DFT results

According to PBEsol, Al3YO6 in R3 (in the InAl3O6 lattice) (remark: doubtful) has a hole mass (harmonic mean over directions) of 1.978 m_e.

At the PBE+D3 level, zinc-blende cadmium(II) sulfide (uniaxial [001] strain of -2%) shows an energy relative to the unstrained cell of 0.777 meV/atom and a uniaxial stress, positive in tension of -0.470 GPa.

At the PBE level, WNbCsO6 in Imma ((100) in-plane biaxial strain of +4.5%, no out-of-plane cell relaxation) shows a hole mass (harmonic mean over directions) of 1.843 m_e, an energy relative to the unstrained cell of 53.50 meV/atom and a mean in-plane stress, positive in tension of 11.00 GPa.

According to HSE06@PBE, SnGeSi2O8 in Pm (-2% (001) biaxial strain) has a theoretical smallest direct gap of 4.487 eV.

At the HSE06@PBE level, ZrGe2SiO8 in Cmmm shows a theoretical smallest direct gap of 4.043 eV.

Measurements on AgCuS (Cmcm) find a = 4.06, b = 6.66, c = 7.99 Å (diffraction, on the paper's own axes). Measurements on unstrained AgCuS (stromeyerite, Cmcm) find a density of 6.26 g/cm³ (from X-ray cell). At the r2SCAN level, copper silver sulfide in Cmcm (uniaxial [100] strain of +2.4%) shows a lattice constant a of 4.031 Å, a lattice constant b of 6.667 Å, a lattice constant c of 8.190 Å, a density of 6.139 g/cm³, a mean distance to the nearest neighbour of 2.322 Å and a shortest distance from Cu to its first shell of neighbours of 2.265 Å.

At the PBEsol level, ordered Mg0.4Zn0.6O in Imm2 shows a lattice constant a of 3.232 Å, a lattice constant b of 16.08 Å, a lattice constant c of 4.558 Å, a density of 4.552 g/cm³, a mean distance to the nearest neighbour of 1.969 Å and a shortest distance from Zn to its first shell of neighbours of 1.967 Å.

According to r2SCAN, Pd2SrAs2 in I4/mmm has a formation energy of -0.85 eV per atom.